At the LDA level, Mg2GeHgO4 (space group R3m) (remark: doubtful: it includes the strain energy of another functional's geometry) shows an E_form of -1.9 eV/atom.
At the PBEsol level, L10 TiRh ((110) biaxial strain, ε = -3%) shows a mean density of states in a window of roughly ±0.2 eV centred on EF of 1.251 states/eV per atom and a mean carrier speed at the Fermi energy of 3.516 10⁵ m/s.
According to PBE, Li2TaNbO6 (space group R-3) (at 7.5 GPa) (remark: doubtful) has a hole effective mass (harmonic mean over directions) of 1.711 m0.
According to optB86b-vdW, the manganese copper phosphide MnCuP (space group #62) has a mean density of states in a window of roughly ±0.4 eV centred on EF of 0.506 states/eV per atom, a spin polarization near the Fermi level of -32.94 % and a maximum atom-resolved spin moment of 1.206 μ_B.
At the r2SCAN level, ordered Sc₀.₅In₀.₅N (space group #123) shows an E_form of -1.0 eV/atom.
According to HSE06@PBE, CdSiO₃ (space group #167) has a computed energy gap of 4.1 eV. When CdSiO3 (P21/c) is measured, the band gap is 5.1 eV (powder, 10 K, synchrotron UV-VUV luminescence excitation edge).
At the PET-OMat-S+D3(BJ) (machine-learned potential) level, ordered In₀.₄Ga₀.₄Al₀.₂P (space group #5) (atomic ordering with C2 symmetry) shows a bulk elastic modulus of 75 GPa.
At the PBEsol level, Pb2GaSbO6 (space group P4/mmm) (+2% biaxial strain in the (100) plane) shows a volume of 13 Å3/atom.
At the PBE level, antiperovskite Cr₃GaN (space group #221) (under uniaxial strain of +3% in the [111] direction) shows a mean density of states in a window of roughly ±0.2 eV centred on EF of 1.070 states/eV per atom, a total energy per atom referenced to zero strain of 6.548 meV per atom and a uniaxial stress σ (positive in tension) of 6.481 GPa.
According to r2SCAN, W₂NbCN₂ (space group #6) has a mean first-shell distance at the W site of 2.093 Å.
According to HSE06@PBE, MoSSe (space group #187) ((0001) biaxial strain, ε = -0.8%) has a computed energy gap of 1.2 eV. Experimentally, MoSSe (P3m1) has an optical gap of 1.78 eV (film, 1 layer, 0 K, photoluminescence of the neutral exciton).
At the PBE+D3(BJ) level, CdI2-type SnSe₂ (under uniaxial strain of +1% in the [11̄00] direction) shows a computed Eg (direct) of 0.737 eV. When unstrained SnSe2 (CdI2 type (C6), P-3m1) is measured, the smallest direct gap is 1.62 eV (direct transition, optical absorption).